{"formula": "TaRhGe", "sg": "Pnma", "xc": "r²SCAN", "volume [Å³/atom]": 15.2}
{"formula": "rhombohedral NbHS₂", "sg": "#160", "xc": "rev-vdW-DF2", "volume [Å³/atom]": 15.0}
{"formula": "tetragonal La₅ThTl₂", "sg": "#123", "xc": "GGA-PBEsol", "volume [Å³/atom]": 30.4}
{"formula": "wolframite-type ScNbO4", "sg": "P2/c", "xc": "GGA-PBEsol", "volume [Å³/atom]": 11.5}
{"formula": "rhombohedral RbGeH₃", "sg": "#160", "xc": "r2SCAN+rVV10", "volume [Å³/atom]": 20.2}
{"formula": "tetragonal Ag₂HgSnS₄", "sg": "#121", "xc": "r²SCAN", "volume [Å³/atom]": 24.7}
{"formula": "orthorhombic BaCO₃", "sg": "#59", "xc": "r²SCAN", "volume [Å³/atom]": 13.3, "expt.": "BaCO3 (Pnma): volume = 15.22 Å³/atom (diffraction)"}
{"formula": "hexagonal Be₃TiN₃", "sg": "#187", "xc": "r2SCAN+rVV10", "volume [Å³/atom]": 7.6}
{"formula": "rhombohedral BiSbSe₂S", "sg": "#160", "xc": "r2SCAN+rVV10", "volume [Å³/atom]": 27.1}
{"formula": "cubic CaN₈", "sg": "#229", "xc": "r²SCAN", "volume [Å³/atom]": 19.2}
{"formula": "PbSnO3", "sg": "R3c", "xc": "r²SCAN", "volume [Å³/atom]": 13.7, "expt.": "PbSnO3 (Fd-3m): volume = 15.39 Å³/atom (diffraction)"}
{"formula": "CdGaAlTe4", "sg": "I-4", "xc": "r2SCAN+rVV10", "volume [Å³/atom]": 32.0}
{"formula": "tetragonal Ga₄GeSiTe₂", "sg": "#112", "xc": "r²SCAN", "volume [Å³/atom]": 26.1}
{"formula": "YScSe2", "sg": "P-3m1", "xc": "GGA-PBEsol", "volume [Å³/atom]": 21.6}
{"formula": "monoclinic Ag₂PbBr₄", "sg": "#12", "xc": "r²SCAN", "volume [Å³/atom]": 29.6}
{"formula": "Li2BaGeS4", "sg": "I-42m", "xc": "vdW-DF-cx", "volume [Å³/atom]": 22.0}
{"formula": "rhombohedral AlTaWO₇", "sg": "#160", "xc": "r²SCAN", "volume [Å³/atom]": 19.5}
{"formula": "monoclinic PbTiS₃", "sg": "#14", "xc": "r²SCAN", "volume [Å³/atom]": 22.2}
{"formula": "BaMg2Ge2", "sg": "I4/mmm", "xc": "r²SCAN", "volume [Å³/atom]": 24.7, "expt.": "volume = 24.71 Å³/atom (diffraction)"}
{"formula": "cubic Zr₃Ni₃Sb₄", "sg": "#220", "xc": "r²SCAN", "volume [Å³/atom]": 18.8, "expt.": "volume = 18.60 Å³/atom (295 K, diffraction)"}
{"formula": "monoclinic Y₂O₂(O₂)", "sg": "#12", "xc": "r2SCAN+rVV10", "volume [Å³/atom]": 12.7, "expt.": "Y2O2(O2) (P21/c): volume = 17.16 Å³/atom (diffraction)"}
{"formula": "hexagonal SrPt₃In₂", "sg": "#183", "xc": "r²SCAN", "volume [Å³/atom]": 21.2}
{"formula": "orthorhombic SbF₃", "sg": "#36", "xc": "r²SCAN", "volume [Å³/atom]": 17.0, "expt.": "SbF3 (Ama2): volume = 16.76 Å³/atom (diffraction)"}
{"formula": "Li3Lu(BO3)2", "sg": "P-3", "xc": "HSE", "volume [Å³/atom]": 10.1}
{"formula": "rhombohedral LaN", "sg": "#160", "xc": "r2SCAN+rVV10", "volume [Å³/atom]": 18.6, "expt.": "LaN (Fm-3m): volume = 18.62 Å³/atom (diffraction)"}
{"formula": "rhombohedral Na₃PSe₃S", "sg": "#160", "xc": "r2SCAN+rVV10", "volume [Å³/atom]": 23.1}
{"formula": "antifluorite Mg2Ge", "sg": "Fm-3m", "xc": "r2SCAN+rVV10", "volume [Å³/atom]": 21.4}
{"formula": "Y4BCF", "sg": "R-3m", "xc": "r²SCAN", "volume [Å³/atom]": 19.9}
{"formula": "rhombohedral Zn₇Sb₂", "sg": "#166", "xc": "r2SCAN+rVV10", "volume [Å³/atom]": 19.0}
{"formula": "Sr3SbI3", "sg": "Pm-3m", "xc": "r2SCAN+rVV10", "volume [Å³/atom]": 41.8}
{"formula": "rhombohedral CdSiO₃", "sg": "#167", "xc": "HSE", "volume [Å³/atom]": 9.1, "expt.": "CdSiO3 (P21/c): volume = 12.62 Å³/atom (293 K, diffraction)"}
{"formula": "hexagonal ThS", "sg": "#194", "xc": "r²SCAN", "volume [Å³/atom]": 23.7, "expt.": "ThS (Fm-3m): volume = 22.80 Å³/atom (diffraction)"}